LaCoPtSi2 in I-4m2, using the LaCoCuSi2 cell parameters
functional: DFT-PBEsol
⟨dNN⟩: 2.524 Å
mean bond length between the Pt site and its 4 nearest neighbours: 2.373 Å

Ta2TiMoC2 in P3m1
functional: PET-OMAD-S (machine-learned potential)
atomic volume: 13.0 Å3/atom

Hg2MgTe3 in P3m1
functional: MACE-MPA-0 (machine-learned potential)
atomic volume: 36.3 Å3/atom

rock-salt YbS in Fm-3m
functional: DFT-PBE
direction-averaged optical dielectric constant: 5.178
long-wavelength index of refraction (isotropic average): 2.276
birefringence (ne − no): 0.000

CuSe in F-43m
functional: PET-MAD-S 1.6 (machine-learned potential)
formation energy: -0.20 eV/atom
expt.: CuSe (P63/mmc): formation enthalpy = -39.5 kJ/mol (298 K)

ordered Cd0.75Hg0.25S0.75Se0.25 in Pm
functional: Stillinger-Weber (force field)
polycrystalline shear modulus in the Voigt-Reuss-Hill approximation: 34.42 GPa
Young's modulus E in the Hill approximation: 86.63 GPa

ordered WS1.5Te0.5 in Pmc21
functional: DFT (LDA)
remark: doubtful: it includes the strain energy of another functional's geometry
formation energy: -0.77 eV/atom

Li4ScNbN4 in P2/m, uniaxial strain ε = -3% along [100]
functional: PET-MAD-S 1.6 (machine-learned potential)
strain energy per atom: 5.598 meV per atom
uniaxial stress σ (positive in tension): -6.593 GPa

CuAu-type MgIn, biaxial ε∥ = +1%, (110) plane
functional: DFT-PBE
lowest q = 0 optical phonon frequency ν_opt (minus sign if imaginary): 115.1 cm-1

InGa5N6 in Cm, uniaxial strain ε = +2% along [001]
functional: GLLB-SC
harmonic mean of the directional hole effective masses: 0.460 m_e

fluorite-type SiO2
functional: GW (G₀W₀@PBE)
calculated bandgap energy: 3.60 eV
expt.: SiO2 (P3121): band gap = 8.6 eV (XPS valence edge plus core-level electron energy loss onset)

LiBiO3 in R-3c
functional: DFT-r2SCAN
remark: doubtful
harmonic mean of the directional hole effective masses: 2.688 m_e

ordered YPd4Ga0.5Al0.5 in Cmmm
functional: PET-OMat-S (machine-learned potential)
atomic volume: 17.8 Å3/atom

ordered Ba2Hf0.5Zr0.5PbO6 in P4/mmm
functional: DFT-r2SCAN
electron band mass: 0.20 m_e

MoReS4, sheet, +0.8% biaxial strain in its plane
functional: optB88-vdW
density of states within about 0.2 eV of the Fermi energy: 0.586 states/eV per atom

Zn3S2Se in P3m1, biaxial ε∥ = -1.2%, (11-20) plane
functional: PBE+D3(BJ)
electron band mass: 0.15 m_e

CoNiAl2 in Pm
functional: DFT-PBEsol
density of states within about 0.2 eV of the Fermi energy: 0.646 states/eV per atom
spin polarization near the Fermi level: -13.47 %
max. atomic spin moment ms: 0.493 μB

Sr3GaNbO7 in I4mm
functional: DFT-PBEsol
electron band mass: 0.42 m_e

NbW3Se5Te3 in Cm, +2% biaxial strain in the (100) plane
functional: rev-vdW-DF2
remark: doubtful
density of states within about 0.4 eV of the Fermi energy: 0.301 states/eV per atom

PbHfO2S in P4/mmm, at 15 GPa
functional: optB88-vdW
electron band mass: 0.16 m_e

ordered Cd0.375Hg0.375Zn0.25Se in Cmm2, biaxial ε∥ = +2.4%, (001) plane
functional: PET-OMat-S (machine-learned potential)
lowest q = 0 optical phonon frequency ν_opt (minus sign if imaginary): 22.12 cm-1

SrRu2SnO6 in P4/mmm, 8 GPa
functional: DFT-PBE
remark: doubtful: the k-mesh, or the interpolation on it, may be too coarse
density of states within about 0.2 eV of the Fermi energy: 0.876 states/eV per atom

Hf3Ge3N8 in Imm2
functional: DFT-PBE
calculated Eg (direct): 1.083 eV

SnGe in P63mc, +1.2% uniaxial strain along [0001]
functional: DFT-PBEsol
density of states within about 0.2 eV of the Fermi energy: 0.051 states/eV per atom